Simulation summary

Crystal, Space group, System, Functional, Remark, Volume [Å³ per atom], lab value
MgZnO2, R3m, -, DFT (PBEsol), -, 11.8, -
P₄O₃S₃, C2, -, MACE-MPA-0+D3(BJ) (machine-learned potential), -, 19.0, -
TiHfSr₂O₆, P4/mmm, -, SevenNet-l3i5 (machine-learned potential), -, 13.3, -
Zn₅MgS₆, Cm, -, PET-OMat-S (machine-learned potential), -, 20.7, -
W₂VCN₂, Cm, -, PET-MAD-S 1.6 (machine-learned potential), -, 9.8, -
AlInCo₄Fe₂, R-3m, (0001) in-plane biaxial strain of +3.6%, DFT (PBE), -, 13.1, -
NbHfO₄, P-4m2, -, PET-OMat-S (machine-learned potential), -, 11.1, -
Pb₃Sn₃Si₂, P3m1, -, DFT (PBEsol), -, 32.7, -
MoSeTe, P6₃mc, (0001) in-plane biaxial strain of -0.8%, PBE+D3(BJ), -, 21.4, -
Ag₄NaBr₅, C2/m, (001) in-plane biaxial strain of +1.6%, DFT (PBE), -, 25.7, -
α-aluminum(III) oxide, R-3c, -, PET-OMat-S+D3(BJ) (machine-learned potential), -, 8.6, volume 8.50 Å³/atom (diffraction)
Al₂Y₂GeSi, Amm2, at 4 GPa, PET-OMAD-S (machine-learned potential), -, 18.6, -
SnSrS₃, P6₃/mmc, -, DFT (PBEsol), -, 24.3, -
copper manganese antimonide (MnCuSb), F-43m, -, r2SCAN meta-GGA, not the ground state, 18.8, -
ordered W₀.₅Mo₀.₅Se₂, Pmma, (100) in-plane biaxial strain of -2%, MACE-MPA-0+D3(BJ) (machine-learned potential), -, 20.0, -
Al₃Ni₃Zr₂Y, Amm2, -, DFT (PBE), -, 16.8, -
SrAgAs, P63/mmc, -, PBE+D3(BJ), -, 24.2, volume 24.55 Å³/atom (diffraction)
Pb₂LuAsSe₆, P4/mmm, -, DFT (PBEsol), -, 27.8, -
GaBN₂, P-4m2, -, DFT (PBEsol), -, 8.4, -
PdPtNa₄C₄, P-3m1, -, PET-OMat-S (machine-learned potential), -, 18.6, -
ZnCaO₂, R3m, "38% unlike-species pairs, R3m ordering", r2SCAN+D3(BJ)-ATM, -, 11.5, -
Ni₂TiCoGe₄, Pm, -, DFT (PBEsol), -, 14.0, -
copper(I) gallium oxide (CuGaO₂), Cmmm, relaxed from Cmmm structure 1, DFT (PBE), -, 13.0, CuGaO2 (R-3m): volume 11.32 Å³/atom (diffraction)
calcium iridate (CaIrO₃), Cmcm, -, SevenNet-0 (machine-learned potential), -, 11.7, "volume 11.30 Å³/atom (100 K, diffraction)"
rutile WO2, P42/mnm, -, DFT (PBE), -, 11.3, WO2 (P21/c): volume 11.09 Å³/atom (diffraction)
In₄PAs₂Sb, Cm, -, DFT (PBE), -, 30.4, -
SnCdCu₂O₄, C2/m, (001) in-plane biaxial strain of +1.5%, PBE+U+D3(BJ), -, 14.6, -
Ir₂TiHfSi₄, Pm, at 6 GPa, r2SCAN meta-GGA, -, 14.2, -
elemental magnesium (Mg), R-3m, -, PET-OMat-S (machine-learned potential), -, 22.7, Mg (P63/mmc): volume 23.24 Å³/atom (diffraction)
Si₂C₃, R3m, at 6 GPa, GFN1-xTB (tight binding), doubtful: it relaxed to a cell whose proportions differ from the given one's by over 8%, 10.0, -
ordered Cd₀.₅Hg₀.₅S, P3m1, +1% [11-20] uniaxial strain, Stillinger-Weber (force field), -, 25.1, -
Co₂VGe, Fm-3m, at 12 GPa, DFT (PBEsol), -, 11.0, -